{"compound": "Cu3Nb2O8", "space_group": "#2", "method": "PBEsol", "remark": "not the ground state", "spin polarization around the Fermi energy [%]": -8.30, "maximum local spin moment [μ_B]": 0.541, "measured": "ordered moment = 0.69 μB (triclinic, polar helicoidal magnetic phase, powder, for Cu, 1.6 K)"}
{"compound": "TaNb2Mo3", "space_group": "#10", "method": "WC", "density of states within about 0.4 eV of the Fermi energy [states/eV per atom]": 0.725}
{"compound": "Cu4Zn4Al", "space_group": "I4/mmm", "system": "(110) surface, 11.0 Å film", "method": "PET-MAD-S 1.6 (machine-learned potential)", "E_surf [J/m^2]": 1.52}
{"compound": "Si4CGe3", "space_group": "#115", "method": "SCAN", "density of states within about 0.4 eV of the Fermi energy [states/eV per atom]": 0.066}
{"compound": "MgPd3O6", "space_group": "#65", "system": "point defect Li_Mg, sublattice concentration 1/4", "method": "MVS", "remark": "doubtful", "M_tot per cell [μ_B]": 0.052, "maximum local spin moment [μ_B]": 0.004}
{"compound": "Mg5Y6Bi", "space_group": "#71", "system": "point defect V_Mg^{×} (site 2 of 3), 24-atom supercell, referenced to the pure elements", "method": "PBEsol", "formation enthalpy [eV]": 1.77}
{"compound": "beta-Ti3Au", "space_group": "Pm-3n", "system": "Fe substituting for Ti, 1 in 24", "method": "AM05", "density of states within about 0.4 eV of the Fermi energy [states/eV per atom]": 1.082, "spin polarization around the Fermi energy [%]": 0.39, "M_tot per cell [μ_B]": 0.647, "maximum local spin moment [μ_B]": 1.410}
{"compound": "chalcopyrite zinc silicon arsenide", "space_group": "#122", "system": "point defect Cu_Si, sublattice concentration 1/10", "method": "rev-vdW-DF2", "calculated width of the largest electronic gap close to E_F [eV]": 0.898, "calculated energy gap between occupied and unoccupied states [eV]": 0.000, "measured": "undoped ZnSiAs2 (chalcopyrite, I-42d): band gap = 1.7 eV (300 K, direct)"}
{"compound": "Rb2Se5", "space_group": "#12", "system": "point defect V_Se^{×} (4-fold site), 28-atom supercell, Se-rich conditions", "method": "PBEsol", "formation enthalpy [eV]": 1.13}
{"compound": "Mn3GeC", "space_group": "#166", "system": "point defect Al_Ge, sublattice concentration 1/7", "method": "r²SCAN", "a-axis length [Å]": 5.692, "c-axis lattice parameter [Å]": 6.961, "average distance from the dopant site to its 12 nearest neighbors [Å]": 2.804, "ΔV_atom/V_atom [%]": -1.005}
{"compound": "InAu2Sb", "space_group": "#166", "method": "HSE12s", "calculated energy gap [eV]": 0.00}
{"compound": "Cd2SiGePAs3", "space_group": "P1", "method": "evGW@r2SCAN", "calculated energy gap [eV]": 1.32}
{"compound": "Cd3Zn3S2Te3Se", "space_group": "#6", "method": "PET-OMAD-S (machine-learned potential)", "bulk modulus K [GPa]": 51}
{"compound": "K2ScTlCl6", "space_group": "#146", "system": "point defect Ba_K (site 1 of 2), sublattice concentration 1/8", "method": "AM05", "remark": "doubtful: it includes the strain energy of another functional's geometry", "substitution energy [eV]": -0.34}
{"compound": "Pt5Au", "space_group": "#123", "system": "(110)-oriented surface, 5.9-Å-thick slab", "method": "HISS", "calculated energy gap [eV]": 0.00}
{"compound": "BaSrCdPBi", "space_group": "#36", "method": "r²SCAN", "calculated direct gap E_g,dir [eV]": 0.372}
{"compound": "CaPd2Sb", "space_group": "#62", "system": "point defect Ba_Ca, sublattice concentration 1/8", "method": "rVV10", "remark": "doubtful: it includes the strain energy of another functional's geometry", "substitution energy [eV]": 0.08}
{"compound": "HgGaTeI", "system": "point defect Ge_Ga in a sheet, sublattice concentration 1/9", "method": "HISS", "remark": "doubtful", "ionization potential (IP) [eV]": 4.57}
{"compound": "FeCuIr4Al8", "space_group": "#47", "method": "LDA", "remark": "doubtful: it includes the strain energy of another functional's geometry", "ΔE_mix vs. P4/mmm FeIr2Al4 and P4/mmm CuIr2Al4 [meV/atom]": 0.240}
{"compound": "CrMnAs", "space_group": "#129", "method": "optPBE-vdW", "density of states within about 0.4 eV of the Fermi energy [states/eV per atom]": 0.911, "maximum local spin moment [μ_B]": 2.654, "measured": "CrMnAs (Cu2Sb type, P4/nmm): ordered moment = 3.14 μB (for Mn, M(II) site, mainly Mn)"}
{"compound": "TaMnIrRh", "space_group": "#119", "system": "point defect Mn_Rh^{×}, periodic cell with 32 atoms", "method": "PBEsol", "mean outward NN displacement Δr around the defect [Å]": -0.016, "max. displacement of host atoms [Å]": 0.041}
{"compound": "Hf2Se3", "space_group": "P-31c", "method": "vdW-DF-C09", "density of states within about 0.4 eV of the Fermi energy [states/eV per atom]": 0.419}
{"compound": "La2GaSi3", "space_group": "#69", "method": "r²SCAN", "ΔH_f [eV/atom]": -0.73}
{"compound": "CuZnAs", "space_group": "#216", "system": "point defect Cd_Zn, sublattice concentration 1/8", "method": "MS-B86bl", "density of states within about 0.4 eV of the Fermi energy [states/eV per atom]": 0.243}
{"compound": "Sc4GeTe3", "space_group": "Cmmm", "method": "r²SCAN", "a-axis length [Å]": 8.271, "b-axis lattice constant [Å]": 11.63, "c-axis lattice parameter [Å]": 4.075}
{"compound": "Ge3Si6C", "space_group": "#160", "method": "r²SCAN", "cell volume per atom [Å³/atom]": 18.9}
{"compound": "Ba2SrMg", "space_group": "#99", "system": "(110)-oriented surface, 12.0-Å-thick slab", "method": "HSE06", "electron work function [eV]": 2.50}
{"compound": "SrCa5Se6", "space_group": "#189", "method": "GLLB-SC", "calculated energy gap [eV]": 3.64}
{"compound": "TaNb2W3C3", "space_group": "#156", "system": "point defect V_W^{×} (site 1 of 3), periodic cell with 36 atoms", "method": "r²SCAN", "mean outward NN displacement Δr around the defect [Å]": 0.016, "max. displacement of host atoms [Å]": 0.093}
{"compound": "Y4BiP3S4", "space_group": "I-42m", "method": "r2SCAN+D3(BJ)-ATM", "ΔH_f [eV/atom]": -1.76}
{"compound": "V2PtSi2", "space_group": "#127", "system": "point defect Hf_V, sublattice concentration 1/12", "method": "r²SCAN", "remark": "doubtful: it includes the strain energy of another functional's geometry", "substitution energy [eV]": -0.82}
{"compound": "Y2NiN2", "space_group": "#139", "method": "MACE-MPA-0 (machine-learned potential)", "modulus of rigidity (Hill average) [GPa]": 81.03, "modulus of elasticity (Hill average) [GPa]": 205.3, "c11 [GPa]": 278.0, "c12 [GPa]": 87.81, "c13 [GPa]": 76.25, "c33 [GPa]": 284.3}